First-principles data

9R Li (R-3m), neutral Li vacancy (site 2 of 2), 48-atom cell, from the pure elements; rSCAN (remark: doubtful: it includes the strain energy of another functional's geometry); formation energy 0.59 eV
Ta3Ge4Si2 (C2), (001) surface, 13.4 Å film; optB86b-vdW; workfunction 4.47 eV
quartz (SiO₂) (P3₂21), (0001)-oriented surface, 7.3 Å thin film; HSE06@PBE; electron affinity χ 4.34 eV; vs experiment: SiO2 (amorphous): electron affinity = 0.9 eV (300 K, approximate)
InAlNSb (P3m1); PET-OMAD-S (machine-learned potential); minimum optical phonon frequency ω_min at the Γ point (imaginary modes negative) 55.04 1/cm
WMo6 (C2/m), (001) surface, 5.2 Å film; DFT (r2SCAN) (remark: doubtful: it includes the strain energy of another functional's geometry); γ_surf 3.33 J m-2
hexagonal ZnS, (10-10)-oriented surface, 6.6 Å thin film; DFT (PBEsol); ionization potential (IP) 5.97 eV; vs experiment: ZnS (phase not stated): ionisation energy = 7.5 eV
InAl₂P₃ (P3m1), neutral Al monovacancy (VAl) (site 2 of 2), calculated in a cell of 24 atoms; hybrid DFT (HSE06) (remark: doubtful: the moment doesn't fit the electron count, so bands are partly filled on this k-mesh); theoretical widest DOS gap near the Fermi level E_F 1.074 eV; theoretical energy gap between occupied and unoccupied states 0.000 eV; total magnetization of the cell 1.501 μB; largest single-site spin moment (m_max) 0.219 μB
Ba₂PCl (R-3m), O replacing Cl (OCl), O doping level: 25%; DFT (PBEsol); total magnetization of the cell 1 μB
MnP-type ZrTe, (100)-oriented surface, 3.7 Å thin film; optB88-vdW (remark: doubtful: it includes the strain energy of another functional's geometry); γ_surf 1.35 J m-2
sillimanite (Al₂SiO₅), neutral He interstitial defect (Heᵢ), calculated in a cell of 32 atoms; HSE06+D3(BJ); theoretical widest DOS gap near the Fermi level E_F 7.229 eV; theoretical energy gap between occupied and unoccupied states 7.229 eV; vs experiment: undoped Al2SiO5 (Pnma): band gap = 9.1 eV (single crystal, XPS valence edge plus core-level electron energy loss onset)
ordered Ge₀.₁₂₅Si₀.₈₇₅ (R3m), Al replacing Ge (AlGe), site fraction 1/4; DFT (PBE); theoretical widest DOS gap near the Fermi level E_F 0.374 eV; theoretical energy gap between occupied and unoccupied states 0.000 eV
Ga₂Al₂NAs₃ (Pm); DFT (PBE); mean bond length at the As site for 4-fold coordination 2.453 angstrom
Bi2Se3 (Pnma), (100) surface, 17.5 Å film; PBEsol+D3; electron affinity χ 4.36 eV
rorisite (CaFCl) (P4/nmm); PBE0@PBE; theoretical widest DOS gap near the Fermi level E_F 8.166 eV; theoretical energy gap between occupied and unoccupied states 8.166 eV
C15 NbCo₂; DFT (PBE); cell length a 6.718 angstrom; vs experiment: a = 6.774 Å (diffraction)
Sc₄InGa₂AlN₈ (Cm); PET-MAD-S 1.6+D3(BJ) (machine-learned potential); transverse sound velocity v_t of the polycrystalline aggregate 4.821 km/s; elastic Debye temperature θ_D 727.8 K
delta-WN (P-6m2), (11-20)-oriented surface, 7.1 Å thin film; DFT (PBEsol); workfunction 4.56 eV; vs experiment: WN (phase not stated): work function = 5 eV
InAl₂P₂As (P3m1); DFT-LDA; static dielectric constant 11.8
CaMgC2N4 (C2/m), Sr substituting for Ca, 1 in 4; HSEsol; theoretical widest DOS gap near the Fermi level E_F 4.639 eV; theoretical energy gap between occupied and unoccupied states 4.639 eV
2H-MoTe₂ (P6₃/mmc), sheet, 1-layer-thick film; vdW-DF-cx (remark: doubtful: it includes the strain energy of another functional's geometry); ΔE_f -0.12 eV per atom
Al2CS (R3m); PBEsol+D3(BJ) (remark: doubtful: it includes the strain energy of another functional's geometry); ΔE_f -0.47 eV per atom
In2GaAlS6 (R3); DFT (PBEsol); cell length a 6.305 angstrom; lattice parameter c 17.12 angstrom
Pb5Sb (R32); DFT (PBEsol); cell length a 5.972 angstrom; lattice parameter c 17.10 angstrom; crystal density 10.92 g/cm3; average nearest-neighbour interatomic distance 3.438 angstrom; shortest interatomic distance d_min 3.428 angstrom
Na₂MoO₄ (I4₁/amd), Nb replacing Mo (NbMo), site fraction 1/4; DFT (r2SCAN); substitutional energy 0.91 eV
WSeS, sheet; hybrid DFT (HSE06) (remark: doubtful); ionization potential (IP) 5.44 eV
2H-WS₂ (P6₃/mmc), sheet, 4L; rev-vdW-DF2; average nearest-neighbour interatomic distance 2.416 angstrom; z_max − z_min of the atomic positions 21.80 angstrom; mean interlayer d-spacing 6.216 angstrom
Ga₃As₂Sb (Imm2), (010)-oriented surface, 18.8 Å thin film; PBE+D3(BJ); theoretical energy gap 0.34 eV
Cd₂HgZn₂S₅ (R3m), Bi replacing S (BiS) (next to 4 Zn), Bi doping level: 6.67%; DFT (PBE); cell length a 4.123 angstrom; lattice parameter c 50.16 angstrom; mean dopant–neighbour distance over the 4 closest atoms 2.703 angstrom; relative change in volume per atom 3.317 %
GaSn (I-4m2), (100)-oriented surface, 16.6 Å thin film; DFT-LDA; workfunction 4.21 eV
CoNiSi2 (P21), (001) surface, 4.4 Å film; DFT (PBE); workfunction 4.71 eV
rhombohedral LaAlO3 (R-3c), Sr substituting for La, 12.5% Sr; DFT (PBEsol); theoretical widest DOS gap near the Fermi level E_F 4.009 eV; theoretical energy gap between occupied and unoccupied states 0.000 eV; vs experiment: undoped LaAlO3 (perovskite, R-3c): band gap = 5.6 eV
In2AlSb3 (P3m1), (11-20) surface, 4.5 Å film; DFT (PBEsol); ionization potential (IP) 4.94 eV